Calculated properties

We ran PET-OMat-S (machine-learned potential) on hexagonal rhenium diboride [P6_3/mmc] (remark: without LO-TO splitting) and found that its ω_max(Γ) is 774 cm^-1. We ran SevenNet-0 (machine-learned potential) on L10 PtNi [P4/mmm] (at 4 GPa) (remark: without LO-TO splitting) and found that its ω_max(Γ) is 226 cm^-1. In the lab, Sn (I41/amd) shows a highest zone-centre phonon of 126.6 cm⁻¹ (β-Sn, Γ5 mode, zero-pressure value of fit to pressure data, Raman spectroscopy). We ran PET-MAD-S 1.6 (machine-learned potential) on beta-tin [I4_1/amd] (remark: without LO-TO splitting) and found that its ω_max(Γ) is 116 cm^-1. When IrCu4Al7 [Pmmm] is calculated with MACE-MPA-0 (machine-learned potential) (remark: without LO-TO splitting), the ω_max(Γ) is 437 cm^-1. When an isolated sheet of nickel selenide (NiSe) (+4% biaxial strain in its plane) is calculated with DFT (PBEsol) (remark: without LO-TO splitting), the ω_max(Γ) is 256 cm^-1. Experiment gives PbTiO3 (P4mm) a highest zone-centre phonon of 626.8 cm⁻¹ (tetragonal perovskite, ceramic, 300 K, unpolarised Raman). When tetragonal PbTiO3 [P4mm] is calculated with DFT (PBE) (remark: without LO-TO splitting), the ω_max(Γ) is 749 cm^-1. When Zn3HgS2Se2 [Pmm2] is calculated with PET-OMat-S (machine-learned potential) (remark: without LO-TO splitting), the ω_max(Γ) is 297 cm^-1. When L10 NiCu [P4/mmm] (+4.5% biaxial strain in the (100) plane, other dimensions held) is calculated with PET-OMAD-S (machine-learned potential) (remark: without LO-TO splitting), the ω_max(Γ) is 233 cm^-1.